Relaxed structures from a DFT study of Ag on Cd's site in CdS (P63mc)

They can include metastable forms and reference structures, such as a clean host or a free molecule. Learned potentials proposed many of the starting structures, and made any amorphous part.

A periodic cell (1 Ag, 23 Cd and 24 S atoms, charge +2, atomic moments summing to 0.7 μB), relaxed in r2SCAN+rVV10 with forces of up to 0.14 eV/Å left:
48
Lattice="8.2872 0 -6.7361 -4.1436 7.1769 -6.7361 4.1436 7.1769 6.7361" pbc="T T T"
Cd 1.862 8.254 -9.925
S 6.139 8.4 -7.694
S 4.128 4.773 -7.609
S 2.119 8.383 -7.474
Cd 2.065 5.98 -6.728
Cd 6.119 6.046 -6.746
Cd 0.036 9.563 -6.692
Cd 4.17 9.63 -6.718
Cd 4.006 2.553 -6.554
Cd 6.226 12.887 -6.588
S 7.209 1.838 -6.103
S 8.053 2.296 -4.28
S -2.171 5.923 -4.253
S 8.196 9.566 -4.309
S 2.071 5.99 -4.208
S 6.12 5.985 -4.239
S -0.063 9.526 -4.175
S 4.114 9.553 -4.199
S 4.078 2.377 -4.102
S 6.136 13.118 -4.137
Cd 8.181 4.814 -3.492
Cd -0.038 4.853 -3.484
Cd -2.139 8.295 -3.493
Cd 2.042 8.365 -3.355
Cd 6.174 8.357 -3.391
Cd 8.237 11.91 -3.385
Cd 4.094 4.789 -3.329
Cd 4.069 11.898 -3.307
S -0.064 5.032 -0.953
S 2.251 1.036 -0.874
S 8.311 4.82 -0.948
S 6.363 8.331 -0.858
S -0.041 11.969 -0.924
S 4.151 4.759 -0.816
S 2.126 8.423 -0.796
S 4.16 11.933 -0.798
Ag 0.729 2.825 -0.724
Cd -0.058 9.545 -0.155
Cd 2.091 5.991 -0.087
Cd 6.233 5.942 -0.026
Cd 4.278 9.541 -0.047
Cd 2.029 13.036 -0.012
S 2.02 5.918 2.479
S 6.197 5.907 2.486
S 4.185 9.583 2.538
Cd 2.048 8.38 2.669
Cd 4.114 4.757 3.28
Cd 6.179 8.25 3.351

The host's own cell (CdS), relaxed in HSE06 with the lattice held:
{"group": "P6_3mc", "cell": {"a": 4.144, "c": 6.736}, "sites": [["Cd", "2b", "1/3", "2/3", 0.9991], ["S", "2b", "1/3", "2/3", 0.3759]]}

The host's own cell (CdS), relaxed in DD-RSH-CAM with the lattice held:
{"group": "P6_3mc", "cell": {"a": 4.144, "c": 6.736}, "sites": [["Cd", "2b", "1/3", "2/3", 0.9991], ["S", "2b", "1/3", "2/3", 0.3759]]}
